Within r²SCAN+D4, a (010)-oriented Cs₂Cd₂OSe₂ surface (C2/m) (10.8 Å thick layer) is found to have a theoretical bandgap of 2.10 eV.
Within hybrid DFT (HSE06), AgAl₃ (P4/nmm) is found to have a theoretical bandgap of 0.00 eV.
Within hybrid DFT (HSE06), BaSbAsO₆ (P312) is found to have a theoretical bandgap of 5.07 eV.
Ir₈Mg₅CdSi₂ (Amm2) was studied in HSE12s, where its theoretical bandgap equals 0.00 eV.
Nb₃VO₁₀ (Pm) was studied in HSE06+D3, where its theoretical bandgap equals 3.21 eV.
a (100)-oriented Rh₅Ge₂Si surface (Pbam) (5.4 Å thick layer) was studied in hybrid DFT (HSE06), where its theoretical bandgap equals 0.00 eV.
Within BEEF-vdW, a (101̄1)-oriented Y₄SeS₂ surface (R3̄m) (10.0 Å thick layer) is found to have a theoretical bandgap of 0.00 eV.
a (110)-oriented V₃Ru surface (Fm3̄m) (4.2 Å thick layer) was studied in hybrid DFT (HSE06), where its theoretical bandgap equals 0.00 eV.
The (11-20) surface of MgZnGa (P-6m2) (10.8 Å film) was studied in PBEsol+D3(BJ), where its theoretical bandgap equals 0.00 eV.
Within DFT (r2SCAN), the (101̄0) face of hexagonal perovskite cesium trichlorovanadate(II) (12.4 Å thick layer) (remark: not the ground state) is found to have a theoretical bandgap of 1.55 eV.
NbVRu₂ (P4/mmm) was studied in hybrid DFT (HSE06), where its theoretical bandgap equals 0.00 eV.
Within HSE12, the (001) surface of Ta3W4 (I4/mmm) (11.3 Å film) is found to have a theoretical bandgap of 0.00 eV.
Within SG4, a (110)-oriented NiAu₂Zn surface (P4mm) (4.0 Å thick layer) is found to have a theoretical bandgap of 0.00 eV.
Within DFT (r2SCAN), a (010)-oriented FeNi₅ surface (Cmmm) (10.4 Å thick layer) is found to have a theoretical bandgap of 0.00 eV.
When Nb3Au (Pm-3n) is measured, the band gap is 0 eV (a metal, no gap). Nb₃Au (Pm3̄n) was studied in N12-SX, where its theoretical bandgap equals 0.00 eV.
YNb₂Ru₃ (P4/mmm) was studied in DFT (r2SCAN), where its theoretical bandgap equals 0.00 eV.